Calculated properties

Formula & Symmetry & Case & Theory & Remark & Result & lab value \\
\hline
Ti4Si3Ge & P2/m & at 15 GPa & PBEsol & - & lattice parameter a 4.019 Å; lattice constant b 3.539 Å; lattice constant c 7.430 Å; mass per unit volume 5.474 g/cm³; average distance from each atom to its closest neighbor 2.555 Å; minimum distance from Si to its nearest neighbors 2.537 Å & - \\
silver(III) oxide (Ag2O3) & Fdd2, no. 43 & uniaxially strained by +0.8% along [001] & PBE & - & lattice parameter a 10.57 Å; lattice constant b 12.92 Å; lattice constant c 3.881 Å; mass per unit volume 6.612 g/cm³; average distance from each atom to its closest neighbor 2.002 Å; minimum distance from Ag to its nearest neighbors 1.980 Å & Ag2O3 (Fdd2): a = 10.49, b = 12.869, c = 3.664 Å (diffraction, on the paper's own axes); unstrained Ag2O3 (Fdd2): density 7.084 g/cm³ \\
Sc2Mo4Al3C3 & Cmcm & +1.6% biaxial strain in the (001) plane & PBE & - & lattice parameter a 9.544 Å; lattice constant b 5.471 Å; lattice constant c 13.39 Å; mass per unit volume 5.610 g/cm³; average distance from each atom to its closest neighbor 2.286 Å; minimum distance from Al to its nearest neighbors 2.740 Å & - \\
W2MoGeSi5 & Cm & - & r²SCAN & - & lattice parameter a 7.871 Å; lattice constant b 4.567 Å; lattice constant c 7.901 Å; mass per unit volume 9.122 g/cm³; average distance from each atom to its closest neighbor 2.588 Å; conventional unit-cell parameter β 119.8 deg & - \\
yttrium cobalt bromide (Y6CoBr10) & P-1, no. 2 & - & PBEsol & - & lattice parameter a 7.160 Å; lattice constant b 8.838 Å; lattice constant c 9.001 Å; mass per unit volume 4.531 g/cm³; average distance from each atom to its closest neighbor 2.739 Å; minimum distance from Co to its nearest neighbors 2.503 Å & - \\
CuGeO2 & P4/nmm & at 7.5 GPa & PBE & - & lattice parameter a 3.721 Å; lattice constant c 7.769 Å; mass per unit volume 5.191 g/cm³; average distance from each atom to its closest neighbor 2.013 Å; minimum distance from Cu to its nearest neighbors 1.940 Å; distance from copper to the furthest atom in its first coordination sphere 1.940 Å & - \\
ordered Mo0.75W0.25O2 & Immm, no. 71 & at p = 20 GPa & PBEsol & - & lattice parameter a 5.281 Å; lattice constant b 6.825 Å; lattice constant c 6.834 Å; mass per unit volume 8.085 g/cm³; average distance from each atom to its closest neighbor 1.924 Å; ⟨dNN⟩ (Mo site, 6-fold coordination) 1.974 Å & - \\
18R-zinc sulphide & R3m, no. 160 & under biaxial strain of +1% in the (0001) plane & PBE & - & lattice parameter a 3.888 Å; lattice constant c 56.32 Å; mass per unit volume 3.950 g/cm³; average distance from each atom to its closest neighbor 2.362 Å; minimum distance from S to its nearest neighbors 2.360 Å; distance from sulfur to the furthest atom in its first coordination sphere 2.373 Å & unstrained ZnS (21R, R3m): a = 3.82, c = 65.52 Å (hexagonal axes); unstrained ZnS (phase not stated): density 4.11 g/cm³ \\
thallium zinc chromium fluoride (Tl2ZnCrF7) & Ima2, no. 46 & - & PBE+U & - & lattice parameter a 10.86 Å; lattice constant b 8.471 Å; lattice constant c 7.750 Å & - \\
Zn-Bi compound ZnBi & Pbca, no. 61 & under biaxial strain of +0.8% in the (001) plane & PBEsol & - & lattice parameter a 6.431 Å; lattice constant b 8.008 Å; lattice constant c 8.232 Å; mass per unit volume 8.597 g/cm³; average distance from each atom to its closest neighbor 2.691 Å; minimum distance from Bi to its nearest neighbors 2.737 Å & - \\
HfTaC2 & Cm & -2% biaxial strain in the (001) plane & r²SCAN & - & lattice parameter a 9.965 Å; lattice constant b 4.442 Å; lattice constant c 6.484 Å; mass per unit volume 14.01 g/cm³; average distance from each atom to its closest neighbor 2.221 Å; minimum distance from Hf to its nearest neighbors 2.221 Å & unstrained Ta0.5Hf0.5C (alloy, rock salt, Fm-3m): density 13.6 g/cm³ (X-ray diffraction) \\
potassium copper vanadium selenide (KCu2VSe4) & Ama2, no. 40 & under biaxial strain of -2% in the (100) plane & PBE & - & lattice parameter a 7.861 Å; lattice constant b 18.53 Å; lattice constant c 5.510 Å; mass per unit volume 4.411 g/cm³; average distance from each atom to its closest neighbor 2.476 Å; minimum distance from Se to its nearest neighbors 2.297 Å & KCu2VSe4 (Ama2): a = 7.58, b = 18.484, c = 5.565 Å (293 K, diffraction, on the paper's own axes) \\
TiMo3S8 & P-6m2 & -2% biaxial strain in the (0001) plane & r²SCAN+D3(BJ) & - & lattice parameter a 3.140 Å; lattice constant c 24.64 Å; mass per unit volume 4.673 g/cm³; average distance from each atom to its closest neighbor 2.390 Å; minimum distance from Mo to its nearest neighbors 2.393 Å; distance from molybdenum to the furthest atom in its first coordination sphere 2.394 Å & - \\
Zr4WC5 & R-3m & - & PBEsol & - & lattice parameter a 3.249 Å; lattice constant c 39.85 Å; mass per unit volume 8.324 g/cm³; average distance from each atom to its closest neighbor 2.283 Å & - \\
Co-Pt-Ni compound Co6PtNi & P-6m2, no. 187 & - & PBEsol & - & lattice parameter a 5.031 Å; lattice constant c 4.031 Å; mass per unit volume 11.42 g/cm³; average distance from each atom to its closest neighbor 2.447 Å & - \\
A15 AsV3 & - & - & PBEsol & - & lattice parameter a 4.676 Å; mass per unit volume 7.398 g/cm³; average distance from each atom to its closest neighbor 2.407 Å; minimum distance from As to its nearest neighbors 2.614 Å; distance from arsenic to the furthest atom in its first coordination sphere 2.614 Å & a = 4.75 Å (powder) \\
BBa2Cl17Zr6 & I4/m, no. 87 & at p = 0.5 GPa & PBEsol & - & lattice parameter a 11.37 Å; lattice constant c 9.826 Å; mass per unit volume 3.753 g/cm³; average distance from each atom to its closest neighbor 2.525 Å; minimum distance from B to its nearest neighbors 2.280 Å; distance from boron to the furthest atom in its first coordination sphere 2.304 Å & BBa2Cl17Zr6 (I4/m) at ambient pressure: a = 11.473, c = 9.881 Å (diffraction) \\
GeNbSi3W & Amm2, no. 38 & under biaxial strain of +3.6% in the (100) plane & PBEsol & - & lattice parameter a 4.561 Å; lattice constant b 4.770 Å; lattice constant c 8.365 Å; mass per unit volume 7.915 g/cm³; average distance from each atom to its closest neighbor 2.657 Å; minimum distance from Nb to its nearest neighbors 2.650 Å & - \\
RuB2 & Pmmn & +2% uniaxial strain along [001] & r²SCAN & - & lattice parameter a 2.861 Å; lattice constant b 4.623 Å; lattice constant c 4.117 Å; mass per unit volume 7.484 g/cm³; average distance from each atom to its closest neighbor 1.930 Å; minimum distance from Ru to its nearest neighbors 2.179 Å & RuB2 (Pmmn): a = 2.865, b = 4.645, c = 4.045 Å (diffraction, on the paper's own axes); unstrained RuB2 (Pmmn): density 7.567 g/cm³ (X-ray) \\
magnesium silver boride (MgAgB2) & P-6m2, no. 187 & at p = 6 GPa & PBE & - & lattice parameter a 4.200 Å; lattice constant c 3.198 Å; mass per unit volume 5.227 g/cm³; average distance from each atom to its closest neighbor 2.012 Å; ⟨dNN⟩ (Mg site, 3-fold coordination) 2.425 Å & - \\
Al2Ga2GeO8 & Cm, no. 8 & under biaxial strain of -0.8% in the (001) plane & PBE & - & lattice parameter a 12.06 Å; lattice constant b 2.971 Å; lattice constant c 9.409 Å; mass per unit volume 4.717 g/cm³; average distance from each atom to its closest neighbor 1.841 Å; minimum distance from Al to its nearest neighbors 1.764 Å & - \\
BGaNP & P-6m2, no. 187 & uniaxially strained by +1.6% along [11-20] & PBE+D3(BJ) & - & lattice parameter a 3.198 Å; lattice constant c 6.713 Å; mass per unit volume 3.468 g/cm³; average distance from each atom to its closest neighbor 1.850 Å; minimum distance from P to its nearest neighbors 1.846 Å; distance from phosphorus to the furthest atom in its first coordination sphere 1.862 Å & - \\
ordered Ta1.5Nb1.5Si2 & Amm2, no. 38 & under biaxial strain of +1.6% in the (001) plane & PBE & - & lattice parameter a 3.577 Å; lattice constant b 9.682 Å; lattice constant c 9.407 Å; mass per unit volume 9.521 g/cm³; average distance from each atom to its closest neighbor 2.558 Å; minimum distance from Ta to its nearest neighbors 2.608 Å & - \\
lanthanum lutetium aluminum oxide (LaLuAl2O6) & Pmma, no. 51 & - & PBE & - & lattice parameter a 7.522 Å; lattice constant b 5.313 Å; lattice constant c 5.331 Å; mass per unit volume 7.231 g/cm³; average distance from each atom to its closest neighbor 1.989 Å & - \\
ZrCl4 & C2/c & - & PBE+D3(BJ) & doubtful & lattice parameter a 12.04 Å; lattice constant b 7.333 Å & - \\
magnesium hafnium oxide (MgHf2O5) & Cmcm, no. 63 & uniaxially strained by -0.8% along [010] & r²SCAN & - & lattice parameter a 3.951 Å; lattice constant b 10.18 Å; lattice constant c 10.38 Å; mass per unit volume 7.339 g/cm³; average distance from each atom to its closest neighbor 2.005 Å; minimum distance from Hf to its nearest neighbors 1.961 Å & - \\
Hf3S4Se2 & - & 2D sheet & PBE & - & lattice parameter a 3.687 Å; lattice constant b 19.12 Å; average distance from each atom to its closest neighbor 2.573 Å; distance between the outermost atomic planes 3.296 Å; minimum distance from Hf to its nearest neighbors 2.537 Å; distance from hafnium to the furthest atom in its first coordination sphere 2.693 Å & - \\
TlSe-type thallium indium ditelluride & - & under biaxial strain of -1% in the (110) plane & LDA & - & lattice parameter a 8.267 Å; lattice constant c 6.967 Å; mass per unit volume 8.014 g/cm³; average distance from each atom to its closest neighbor 2.966 Å; minimum distance from Te to its nearest neighbors 2.798 Å; distance from tellurium to the furthest atom in its first coordination sphere 2.803 Å & unstrained TlInTe2 (I4/mcm): a = 8.494 Å \\
wurtzite indium arsenide & - & uniaxially strained by +1% along [1-100] & PBE & - & lattice parameter a 4.397 Å; lattice constant c 7.164 Å; mass per unit volume 5.291 g/cm³; average distance from each atom to its closest neighbor 2.681 Å; minimum distance from As to its nearest neighbors 2.681 Å; distance from arsenic to the furthest atom in its first coordination sphere 2.688 Å & unstrained InAs (F-43m): density 5.69 g/cm³; unstrained InAs (wurtzite, P63mc): a = 4.274 Å \\
sodium ruthenium iridium oxide (Na4RuIrO6) & C2, no. 5 & at p = 2 GPa & PBEsol & - & lattice parameter a 5.397 Å; lattice constant b 9.342 Å; lattice constant c 5.542 Å; mass per unit volume 6.060 g/cm³; average distance from each atom to its closest neighbor 2.095 Å; minimum distance from Ir to its nearest neighbors 2.038 Å & - \\
lithium strontium vanadate (LiSrVO4) & Cmcm, no. 63 & - & PBE+U & - & lattice parameter a 6.334 Å; lattice constant b 9.432 Å; lattice constant c 6.919 Å & - \\
GdFeO3-type barium zirconium sulfide & - & under biaxial strain of +3% in the (100) plane & r²SCAN & - & lattice parameter a 8.495 Å; lattice constant b 4.017 Å; lattice constant c 14.87 Å; mass per unit volume 4.250 g/cm³; average distance from each atom to its closest neighbor 2.675 Å; minimum distance from Ba to its nearest neighbors 3.203 Å & BaZrS3 (Pnma): a = 7.076, b = 9.991, c = 7.027 Å (single crystal, 296 K, single-crystal X-ray diffraction, on the paper's own axes) \\